{"compound": "bismuth trichloride", "space_group": "P3̄1m", "method": "HSE06 hybrid DFT", "calculated energy gap [eV]": 3.93}
{"compound": "Cu₂RhS₂Se", "space_group": "C2/m", "method": "r2SCAN meta-GGA", "calculated energy gap [eV]": 0.00}
{"compound": "CaCu₄Pd₈", "space_group": "I4/mmm", "method": "r2SCAN meta-GGA", "calculated energy gap [eV]": 0.00}
{"compound": "CdCl₂H₂O₂Sr", "space_group": "P3m1", "method": "HSE06 hybrid DFT", "calculated energy gap [eV]": 4.74}
{"compound": "InS₂Sc", "space_group": "R3m", "method": "GW (G0W0 from r2SCAN)", "calculated energy gap [eV]": 1.27}
{"compound": "La12YAl3", "space_group": "P4/mmm", "method": "r2SCAN meta-GGA", "calculated energy gap [eV]": 0.00}
{"compound": "F₆Ga₃O₆RbSe₂", "space_group": "P6₃mc", "method": "HSE06 hybrid DFT", "calculated energy gap [eV]": 6.95}
{"compound": "bismuth disulfide", "space_group": "C2/m", "experiment": "band gap = 1.1 eV (monoclinic high-pressure phase, powder, UV-Vis-NIR spectroscopy)", "method": "GW (G0W0 from r2SCAN)", "calculated energy gap [eV]": 1.71}